orthorhombic Pd9AlIn2 (Immm), +1.6% (001) biaxial strain
functional: PET-MAD-S 1.6 (machine-learned potential)
E_strained − E_unstrained: 4.073 meV per atom
average of the two in-plane principal stresses (tension taken as positive): 2.471 GPa

Zr2As (I4/mmm), at 16 GPa
functional: LDA
mean atomic volume: 17.1 Å3/atom

trigonal ordered Cd0.5Zn0.5S0.625Se0.375 (P3m1)
functional: r²SCANh
calculated energy gap: 1.67 eV

rhombohedral ordered BeS0.2Te0.8 (R3m)
functional: MACE-MPA-0 (machine-learned potential)
bulk modulus B0: 62 GPa

monoclinic LiSeS7 (Cm)
functional: LDA
density of electronic states g(E) within roughly 0.2 eV on either side of the Fermi level: 0.239 states/eV per atom

tetragonal ordered In0.75Ga0.25N (I-42m), +2% (001) biaxial strain
functional: TASK
calculated energy gap: 0.64 eV

cubic antiperovskite Sr3SiO
functional: r²SCAN+D3(BJ)
ΔEf: -1.51 eV atom⁻¹

tetragonal CaAg2AlS4 (I-42m)
functional: SevenNet-0 (machine-learned potential)
ΔEf: -0.84 eV atom⁻¹

Li2SnO3 (Cmc21)
functional: mTASK
harmonic average of the effective mass of holes over crystal directions: 1.965 m_e

hexagonal ordered Ba0.5Ca0.5As (P-6m2)
functional: SevenNet-0 (machine-learned potential)
remark: without LO-TO splitting
highest phonon wavenumber at q = 0 (without LO–TO splitting): 185 cm-1

tetragonal PtAu (P4/nmm), (4,4) superlattice
functional: LDA
density of electronic states g(E) within roughly 0.4 eV on either side of the Fermi level: 0.819 states/eV per atom

CdCN2 (R-3m), +1.5% uniaxial strain along [1-100], other dimensions held
functional: PBEsol
calculated energy gap: 2.23 eV

PbO (P213)
functional: r2SCAN
calculated minimum direct band gap: 2.684 eV
measured: PbO (P4/nmm): smallest direct gap 2.84 eV (300 K, optical absorption)

rhombohedral Nb2V3Ni (R-3m)
functional: PBEsol
bulk modulus B0: 206 GPa

orthorhombic BaCo2As2 (Fmmm)
functional: r2SCAN
mean atomic volume: 19.3 Å3/atom

CdHg3Se3Te (Cm)
functional: Stillinger-Weber (force field)
θD from the mean sound velocity: 172.2 K

Sr3MgGe2 (Pn-3m)
functional: LDA
remark: doubtful: it includes the strain energy of another functional's geometry
ΔEf: -0.40 eV atom⁻¹

orthorhombic LaCd (Cmcm)
functional: r2SCAN
ΔEf: -0.32 eV atom⁻¹

KInH2F4 (I422)
functional: PET-MAD-S 1.6 (machine-learned potential)
ΔEf: -2.06 eV atom⁻¹

AgPS (Pnma)
functional: SevenNet-0 (machine-learned potential)
remark: without LO-TO splitting
highest phonon wavenumber at q = 0 (without LO–TO splitting): 438 cm-1

trigonal ordered Mg2Sn0.5Si0.5O4 (P3m1)
functional: LDA
mean atomic volume: 11.0 Å3/atom

rhombohedral TiNb2AlC3 (R3m)
functional: rev-vdW-DF2
remark: doubtful: it includes the strain energy of another functional's geometry
ΔEf: -0.38 eV atom⁻¹

monoclinic Mg6Ti2NbPb3 (C2/m)
functional: HISS
calculated energy gap: 0.00 eV

tetragonal ordered Mg0.4Hg0.4Zn0.2S (I-4m2)
functional: MACE-MPA-0 (machine-learned potential)
remark: without LO-TO splitting
highest phonon wavenumber at q = 0 (without LO–TO splitting): 349 cm-1